## laitakarite (Bi4Se3), Ag substituting for Bi (Ag_Bi) (6-fold site), 25% Ag substitution
r2SCAN+D3(BJ) results
lattice constant a: 4.044 Å
lattice constant c: 39.76 Å
mean distance from the doped site to its 6 nearest neighbours: 2.777 Å
change in volume per atom: -12.34 %

## orthorhombic SiS2
r2SCAN+rVV10 results
lattice constant a: 5.528 Å
lattice constant b: 9.554 Å
lattice constant c: 5.524 Å
expt.: a = 5.564 Å (structure determination, on the paper's own axes)

## NbMo3 (space group Immm, no. 71)
r²SCAN results
lattice constant a: 4.497 Å
lattice constant b: 4.502 Å
lattice constant c: 6.371 Å
density: 9.805 g/cm³
mean distance to the nearest neighbour: 2.755 Å
mean distance from Nb to its 8 nearest neighbours: 2.756 Å

## Sr4YSe5 (space group I4/m, no. 87)
r²SCAN results
lattice constant a: 9.714 Å
lattice constant c: 6.147 Å

## Mg3TaIr4 (space group P4/mmm), Ni substituting for Ir, 1 in 16
GGA-PBEsol results
lattice constant a: 4.369 Å
lattice constant c: 6.216 Å
mean distance from the doped site to its 8 nearest neighbours: 2.665 Å
change in volume per atom: -0.326 %

## Ca2Cu7Al3 (space group P2/m), Hg substituting for Al (next to 2 Al and 6 Cu), 1 in 6
r²SCAN results
lattice constant a: 5.268 Å
lattice constant b: 4.091 Å
lattice constant c: 8.906 Å
mean distance from the doped site to its 8 nearest neighbours: 2.709 Å
change in volume per atom: 1.747 %

## Ba3Ge2Si2 (space group Immm, no. 71)
r²SCAN results
lattice constant a: 4.193 Å
lattice constant b: 5.091 Å
lattice constant c: 19.28 Å

## CaTi2O4 (space group Cmcm, no. 63), Ba substituting for Ca (Ba_Ca), 25% Ba substitution
r²SCAN results
lattice constant a: 3.138 Å
lattice constant b: 9.762 Å
lattice constant c: 10.13 Å
mean distance from the doped site to its 6 nearest neighbours: 2.551 Å
change in volume per atom: 3.743 %

## SiO2 (space group Ibam), Se substituting for O (site 1 of 2), 4.17% Se
HSE results
lattice constant a: 5.220 Å
lattice constant b: 10.96 Å
lattice constant c: 8.974 Å
mean distance from the doped site to its 2 nearest neighbours: 2.216 Å
change in volume per atom: 4.787 %

## ScHfZr2N (space group P2/m, no. 10), Sn substituting for Zr (Sn_Zr), on 1 of 12 sublattice sites
r²SCAN results
lattice constant a: 4.397 Å
lattice constant b: 4.598 Å
lattice constant c: 4.683 Å
mean distance from the doped site to its 2 nearest neighbours: 2.553 Å
change in volume per atom: 0.569 %

## Cu3Al (space group Pmmn, no. 59), Na substituting for Al (Na_Al), 12.5% Na substitution
r²SCAN results
lattice constant a: 4.207 Å
lattice constant b: 5.168 Å
lattice constant c: 4.499 Å
mean distance from the doped site to its 12 nearest neighbours: 2.660 Å
change in volume per atom: 1.538 %

## ZrTiTe4 (space group P2/m), Bi substituting for Te (next to 1 Ti and 2 Zr), 1 in 16
r2SCAN+D3(BJ) results
lattice constant a: 6.618 Å
lattice constant b: 3.874 Å
lattice constant c: 6.717 Å
mean distance from the doped site to its 3 nearest neighbours: 2.960 Å
change in volume per atom: -0.667 %

## Li2B2S5 (space group Cmcm, no. 63), Se substituting for S (Se_S) (site 1 of 3), on 1 of 30 sublattice sites
HSE results
lattice constant a: 15.93 Å
lattice constant b: 6.579 Å
lattice constant c: 6.955 Å
mean distance from the doped site to its 2 nearest neighbours: 1.938 Å
change in volume per atom: 0.678 %

## Pt2Si (space group P31m, no. 157), Pb substituting for Si (Pb_Si) (9-fold site), on 1 of 9 sublattice sites
GGA-PBEsol results
lattice constant a: 6.626 Å
lattice constant c: 3.540 Å
mean distance from the doped site to its 9 nearest neighbours: 2.708 Å
change in volume per atom: 4.064 %

## skutterudite IrP3 (space group Im-3), Pb substituting for P, 1 in 24
r²SCAN results
lattice constant a: 8.111 Å
mean distance from the doped site to its 4 nearest neighbours: 2.564 Å
change in volume per atom: 2.532 %

## Ti3Ta4SiC4 (space group P3m1, no. 156)
r²SCAN results
lattice constant a: 3.083 Å
lattice constant c: 18.76 Å